[rMS-RPBEl] Si2GeSn (space group Cm): ΔE_f = 0.3 eV per atom
[r²SCAN] Cu3InSb2 (space group I4/mmm): ΔE_f = 0.2 eV per atom
[r²SCAN] ZrNi2Hg3 (space group P6/mmm): ΔE_f = 0.3 eV per atom
[HSE] HfCr5Ga2 (space group P-4m2) (remark: doubtful: the reference from which the result counts may be unsound): ΔE_f = 0.8 eV per atom
[SCAN] AgRhSe2 (space group R-3m): ΔE_f = -0.3 eV per atom
[HSE] ScPt5Al2 (space group I4/mmm): ΔE_f = -1.3 eV per atom
[GGA-PBEsol] W3Mo3Al2C4 (space group P3m1): ΔE_f = 0.0 eV per atom
[r²SCAN] nickel monoboride (space group Pnma): ΔE_f = -0.2 eV per atom [experiment: NiB (Cmcm): formation enthalpy = -46 kJ/mol (quoted from thermochemical reference data)]
[vdW-DF3-opt2] HfZrMoCu (space group P4mm): ΔE_f = -0.1 eV per atom
[r2SCAN+rVV10] cubic perovskite cesium tribromogermanate: ΔE_f = -1.4 eV per atom
[vdW-DF3-opt1] CaTlI3 (space group P21/m): ΔE_f = -1.5 eV per atom
[GGA-PBEsol] Ge3Si7 (space group Imm2): ΔE_f = 0.0 eV per atom